Cd1 Na1 P1 (P6₃mc)
functional: GGA-PBE
volume per atom: 25.6 Å3/atom

B20 RuGe (P2₁3)
functional: GGA-PBE
volume per atom: 14.6 Å3/atom

Li2 Nb1 O6 Sb1 (R3̄), +1.5% uniaxial strain along [0001]
functional: GGA-PBE
volume per atom: 11.1 Å3/atom

beta-zirconium nitride iodide, -1.5% biaxial strain in the (0001) plane
functional: MACE-MPA-0+D3(BJ) (machine-learned potential)
volume per atom: 20.4 Å3/atom

As1 Hg3 P1 (P6̄m2)
functional: optB88-vdW
volume per atom: 27.9 Å3/atom

forsterite (Mg2SiO4) (Pnma)
functional: PET-OMat-S (machine-learned potential)
volume per atom: 10.7 Å3/atom
experiment: volume = 10.37 Å³/atom (diffraction)

NbSnSSe3 (P3m1)
functional: rev-vdW-DF2
volume per atom: 22.7 Å3/atom

B2 caesium bromide, at 1 GPa
functional: PBEsol+D3
volume per atom: 35.6 Å3/atom

Al2 Ga3 N5 (R3m), +0.75% biaxial strain in the (0001) plane
functional: r²SCAN
volume per atom: 11.2 Å3/atom

Fe2 Mn1 Ni12 Pd1 (R3̄m)
functional: GGA-PBEsol
volume per atom: 10.9 Å3/atom

Hg4 S3 Se1 (R3̄m), at 1.5 GPa
functional: PW91
volume per atom: 22.0 Å3/atom

MgZnO2 (Cm), at 4 GPa
functional: PET-OMat-S (machine-learned potential)
volume per atom: 11.9 Å3/atom